First-principles data

2H-MoTe2, neutral Mo vacancy, under +1% of biaxial strain in the (0001) plane, 24-atom cell
functional: rev-vdW-DF2
mean outward relaxation of the nearest neighbours around the defect: -0.058 Å
maximum host-atom displacement Δr_max: 0.074 Å

rhombohedral graphite (C) (space group #166), isolated sheet, 5 layers
functional: rev-vdW-DF2
remark: doubtful
E_vac − EF: 4.5 eV
expt.: C (graphene monolayer, P63/mmc): work function = 4.65 eV (monolayer, ultraviolet photoemission spectroscopy)

Ga8Se7S (space group P1), neutral Ga vacancy (site 3 of 8), 32-atom cell, from the pure elements
functional: PBE+D3
remark: doubtful: it includes the strain energy of another functional's geometry
defect formation energy: 2.3 eV

indium gallium nitride InGaN2 (space group #115), In-site Pb, under -0.5% of biaxial strain in the (001) plane (on the ordered crystal's own axes), 1 in 8
functional: DFT-PBEsol
unit-cell parameter a: 3.320 Å
lattice parameter c: 4.860 Å
mean dopant-site bond length (CN = 4): 2.207 Å
change in cell volume per atom: 1.027 %

Ge2C3Si3 (space group #156)
functional: DFT (LDA)
remark: doubtful: it includes the strain energy of another functional's geometry
ΔE_mix vs. P3m1 Ge5Si3 and P3m1 C5Si3: 77.64 meV per atom

tantalum nitride TaN (space group #189), (10-10) slab, 15.0 Å film
functional: PET-MAD-S 1.6 (machine-learned potential)
surface energy: 3.5 J/m²

tungsten molybdenum silicide W2MoSi6 (space group #12)
functional: MACE-MPA-0 (machine-learned potential)
shear modulus (VRH average): 193.4 GPa
E_VRH: 474.3 GPa

MgHgTe2 (space group R3m), (11-20) surface, 9.2 Å film
functional: DFT (LDA)
EA: 4.2 eV

Sc3InN4 (space group Pm-3m)
functional: DFT-r2SCAN
Debye temperature derived from elastic moduli: 748.7 K

titanium niobium silicide TiNbSi2 (space group #71), (100) slab, 7.1 Å film
functional: PW91
mean density of states in a window of roughly ±0.2 eV centred on EF: 0.660 states/eV per atom

Ti2ZnSi (space group Pmmm)
functional: MACE-MPA-0 (machine-learned potential)
volume: 15 Å³ per atom

C54-TiSi2
functional: PW91
mean density of states in a window of roughly ±0.2 eV centred on EF: 0.365 states/eV per atom

sodium lutetium sulfide NaLuS2 (space group #166), (11-20) slab, 7.6 Å film
functional: DFT (LDA)
VBM depth below vacuum: 5.3 eV

CuFe intermetallic (space group #166), (11-20) slab, 8.7 Å film
functional: DFT-PBEsol
average nearest-neighbor distance ⟨dNN⟩: 2.423 Å
separation of the film's two opposite outermost atomic planes: 7.361 Å
shortest interatomic distance d_min: 2.372 Å

hafnium zirconium tungsten carbide Hf2Zr2WC5 (space group #166), C-site N (next to 6 Zr), 20% N
functional: DFT-PBE
unit-cell parameter a: 3.250 Å
lattice parameter c: 39.61 Å
mean dopant-site bond length (CN = 6): 2.325 Å
change in cell volume per atom: -1.410 %

(001) γ-Ni surface, 8.7 Å film
functional: DFT-PBE
electronic DOS g(EF): 1.691 states/eV per atom
spin polarization P close to the Fermi level: -81.31 %
largest on-site spin moment: 0.718 μB

(010) GeSiO4 surface (space group #65), 6.1 Å film
functional: DFT-PBEsol
calculated Eg: 2.5 eV

Fe2Co4Ni, (100) film, about 10 Å thick (on the ordered crystal's own axes), with Pt for the outermost Co
functional: DFT-PBEsol
average nearest-neighbor distance ⟨dNN⟩: 2.438 Å
z_max − z_min of the atomic positions: 9.502 Å
nearest-neighbor distance between a substituted site and the rest of the film: 2.520 Å

aluminum oxide Al2O3 (space group #58), (010) slab, 19.4 Å film
functional: DFT-PBE
calculated Eg: 3.2 eV
expt.: bulk Al2O3 (phase not stated): band gap = 8.7 eV

magnesium cadmium zinc telluride Mg2Cd2ZnTe5 (space group #8), neutral Te vacancy (next to 1 Cd, 2 Mg and 1 Zn), 30-atom cell
functional: WC
calculated largest eigenvalue gap in the neighborhood of the Fermi level: 1.527 eV
calculated energy separation between the highest filled and lowest empty states: 1.527 eV

cadmium selenide CdSe, (110) thin film, about 9 Å thick, with S for the outermost Se
functional: HSE06@PBE
calculated min. direct gap: 2.071 eV

beta-Sn3N4 (space group P63/m)
functional: PET-OMat-S (machine-learned potential)
ΔEf: 0.3 eV atom⁻¹

monoclinic InGaO3 (space group C2/m), (001) surface, 11.8 Å film
functional: DFT-PBE
calculated min. direct gap: 0.634 eV
expt.: bulk InGaO3 (β-Ga2O3 type, C2/m): band gap = 3.3 eV (approximate)

(11-20) InAlAsBi surface (space group #160), 6.7 Å film
functional: DFT-PBE
surface energy: 0.4 J/m²

hafnium zirconium nitride HfZr2N3 (space group #139), (110) slab, 9.2 Å film
functional: DFT-PBE
E_vac − EF: 2.1 eV

indium gallium antimonide InGa2Sb3 (space group #44), (100) slab, 8.8 Å film
functional: DFT-PBEsol
surface energy: 0.5 J/m²

CsRbCd2Br6 (space group Fm-3m)
functional: DFT-r2SCAN
ΔEf: -1.6 eV atom⁻¹

(010) SiGe3 surface (space group #44), 13.1 Å film, hydrogen-capped
functional: optB86b-vdW
EA: 4.1 eV

tantalum niobium nitride TaNbN2 (space group #174), Ta-site W (3-fold site), 11.1% W
functional: DFT-r2SCAN
unit-cell parameter a: 5.216 Å
lattice parameter c: 5.819 Å
mean dopant-site bond length (CN = 3): 2.004 Å
change in cell volume per atom: -0.250 %

(001) pyrite-type NiAs2 surface (space group #205), 11.6 Å film
functional: PET-OMat-S (machine-learned potential)
surface energy: 0.7 J/m²

(10-10) B6N3As2P surface (space group #157), 8.9 Å film
functional: DFT-PBE
EA: 4.1 eV

MgV2O6 (space group C2/m)
functional: SCAN
remark: doubtful: it includes the strain energy of another functional's geometry
ΔEf: -2.7 eV atom⁻¹
expt.: formation enthalpy = -2200.5 kJ/mol, or -2.5341 eV/atom (298 K)